First-principles data

Within r2SCAN, Pt substituting for Mg (site 1 of 2) in clinopyroxene MgGeO3 in C2/c (1 in 8) (remark: doubtful) is found to have a calculated largest spacing between adjacent energy levels near the Fermi level of 1.256 eV. In experiments on undoped MgGeO3 (Pbca), the optical gap is 5.68 eV (polycrystal, 295 K, diffuse reflectance). Within HSE12s, orthorhombic Sc₂SSe₂ in Immm is found to have a calculated largest spacing between adjacent energy levels near the Fermi level of 1.305 eV and a calculated E_LUMO − E_HOMO of 1.305 eV.